First-principles data

MACE-MPA-0 (machine-learned potential) run on Ga (Cmce), at 10 GPa (remark: without LO-TO splitting) finished: maximum zone-center phonon frequency (no LO-TO splitting) = 276 cm⁻¹; vs lab value: Ga (Cmce) at ambient pressure: highest zone-centre phonon 246 cm⁻¹ (Raman scattering)
DFT-PBE run on rhombohedral tetraaluminium tricarbide (R-3m), +1% biaxial strain in the (0001) plane, other dimensions held finished: E_strain = 3.036 meV per atom, average in-plane stress (tensile positive) = 4.131 GPa
DFT-PBEsol run on rhombohedral lanthanum aluminium oxide, at 3 GPa (remark: doubtful: the differences between the cells may be largely numerical noise or rounding) finished: second-order elastic constant C11 = 271.2 GPa, second-order elastic constant C12 = 241.1 GPa, second-order elastic constant C44 = 90.75 GPa; vs lab value: LaAlO3 (R-3c) at ambient pressure: C11 337 GPa (Brillouin scattering and ultrasound), C12 151 GPa (Brillouin scattering and ultrasound), C44 121 GPa (Brillouin scattering and ultrasound)
WC run on rhombohedral AlBP2 (R3m), +2% uniaxial strain along [11-20], other dimensions held finished: calculated smallest direct gap = 1.257 eV
PET-OMat-S (machine-learned potential) run on In2PAs (R-3m) finished: modulus of rigidity (Hill average) = 27.82 GPa, Young's modulus (Voigt–Reuss–Hill average) = 72.23 GPa, second-order elastic constant C11 = 96.59 GPa, second-order elastic constant C12 = 37.56 GPa, second-order elastic constant C13 = 45.18 GPa, second-order elastic constant C33 = 87.62 GPa
DFT-PBEsol run on tetragonal CdPd (P4/mmm) finished: minimum optical phonon frequency ω_min at the Γ point (imaginary modes negative) = 149.4 cm⁻¹
AM05 run on palladium, at 2 GPa finished: mean density of states in a window of roughly ±0.2 eV centred on EF = 2.121 states/eV per atom, mean Fermi velocity ⟨vF⟩ = 2.995 10⁵ m/s, intraband plasma frequency ωp (isotropic average) = 7.522 eV, orientationally averaged ρλ figure of merit = 4.054 10⁻¹⁶ Ω m²; vs lab value: Pd (Fm-3m) at ambient pressure: plasma energy 6.5 eV (crystalline, Drude range up to 0.16 eV, damping 0.16 eV, optical)
PET-OMAD-S (machine-learned potential) run on tetragonal yttrium orthotantalate (I41/amd) finished: atomic volume = 14.4 Å³/atom; vs lab value: YTaO4 (P2/c): volume 12.21 Å³/atom (diffraction)
MEAM (force field) run on hcp yttrium (P63/mmc), +0.75% biaxial strain in the (11-20) plane finished: E_strain = 0.956 meV per atom, average in-plane stress (tensile positive) = 0.611 GPa
HSE06@PBE run on wurtzite boron monophosphide, +1% uniaxial strain along [0001] finished: calculated smallest direct gap = 3.659 eV; vs lab value: BP (F-43m): smallest direct gap 4.25 eV (film, photo- and electroreflectance)
PBE+rVV10L run on B1 lanthanum monophosphide (remark: doubtful) finished: mean density of states in a window of roughly ±0.2 eV centred on EF = 0.096 states/eV per atom
DFT-PBEsol run on hexagonal Al3Rh (P-6m2) (remark: without LO-TO splitting) finished: maximum zone-center phonon frequency (no LO-TO splitting) = 351 cm⁻¹